Simulation summary

[PBEsol] B19 MoRh (Pmma), +2.4% uniaxial strain along [100], other dimensions held: density of states within about 0.2 eV of the Fermi energy = 0.789 states/eV per atom, mean Fermi speed = 5.126 10⁵ m/s, energy relative to the unstrained structure = 13.42 meV atom⁻¹, axial stress under uniaxial loading (tensile positive) = 12.27 GPa
[optB88-vdW+SOC] Mo2TaV3C4 (P-3m1): density of states within about 0.2 eV of the Fermi energy = 0.600 states/eV per atom
[HSE06] SnTe3 (P4/nmm): calculated energy band gap = 0.00 eV
[PBEsol] Ag2CuAl5 (Cmmm): density of states within about 0.2 eV of the Fermi energy = 0.327 states/eV per atom
[PBEsol] Pb2Zn2S3Se (No. 160): unit-cell parameter a = 3.858 Å, cell length c = 39.44 Å, calculated density = 7.060 g/cm³, average nearest-neighbor distance ⟨d_NN⟩ = 2.641 Å
[r²SCAN] HfNb2P (No. 63), at 15 GPa: longest Hf bond length in the first coordination shell = 3.418 Å, change in cell volume = -6.887 %
[r²SCAN+rVV10] Sn3Si3C4Ge2 (No. 156), at 2 GPa: atomic volume = 16.4 Å³ per atom
[HSE06] CdHg2Zn2Te5 (No. 160): calculated lowest direct bandgap = 0.745 eV, hole effective mass (harmonic mean over directions) = 0.165 mₑ
[optB86b-vdW] Co2B (I4/mcm), -1% uniaxial strain along [110]: density of states within about 0.2 eV of the Fermi energy = 1.044 states/eV per atom, spin polarisation near the Fermi level = -49.02 %, largest local magnetic moment (spin contribution) = 0.902 μ_B; vs expt.: unstrained Co2B (I4/mcm): ordered moment = 0.81 μB (single crystal, for Co, magnetometry)
[BLYP] Na6HgSn2 (No. 12): density of states within about 0.2 eV of the Fermi energy = 0.135 states/eV per atom
[BEEF-vdW] TaTiNb5Pd (Immm), +2.4% uniaxial strain along [100]: atomic volume = 17.7 Å³ per atom
[PET-OMat-S (machine-learned potential)] Sc3Sn (No. 221): bulk modulus B_0 = 61 GPa
[r²SCAN] ordered In0.75Al0.25P (No. 166), +1.5% uniaxial strain along [0001] (remark: doubtful): density of states within about 0.2 eV of the Fermi energy = 0.448 states/eV per atom
[HSE06+D3] C10H8N6 (No. 14), +3.38% shear strain between [100] and [010]: calculated energy band gap = 4.02 eV
[r²SCAN] YSc2InN4 (No. 47): calculated lowest direct bandgap = 1.138 eV
[r²SCAN] Ba4Fe (Pm-3m): density of states within about 0.2 eV of the Fermi energy = 0.725 states/eV per atom, spin polarisation near the Fermi level = -53.45 %, arithmetic mean of the Voigt and Reuss shear moduli = 7.20 GPa, Young's modulus (Voigt–Reuss–Hill average) = 17.92 GPa, elastic tensor component C11 = 20.92 GPa, elastic tensor component C12 = 7.04 GPa
[B3LYP] stannite Cu2ZnSiTe4 (I-42m), +1.5% biaxial strain in the (110) plane (remark: doubtful: the k-points may have missed a band edge, or a crossing of bands): calculated energy band gap = 1.31 eV; vs expt.: unstrained Cu2ZnSiTe4 (tetragonal, I-42m): band gap = 1.47 eV
[PBEsol] BaSrHf2O6 (No. 123): calculated energy band gap = 3.62 eV
[rMS-RPBEl] MnFe4Pt3Ni4 (No. 47): net magnetization = 1.69 μ_B/atom
[PBEsol] MnV5B8 (No. 5), -0.5% biaxial strain in the (100) plane: longest B bond length in the first coordination shell = 1.752 Å, ε_⊥ (normal to the (100) plane) = 0.128 %
[DD-r²SCANH] C12H8AgN5O3 (No. 5), at 6 GPa: calculated energy band gap = 4.12 eV
[HSE06] Sr2OsBiO6 (No. 148): calculated energy band gap = 1.79 eV
[MACE-MPA-0 (machine-learned potential)] Ni2Pd2GeSi (P4/mmm): atomic volume = 14.7 Å³ per atom
[r²SCAN] MgAg2GeSe4 (No. 5): calculated density = 5.059 g/cm³, average nearest-neighbor distance ⟨d_NN⟩ = 2.472 Å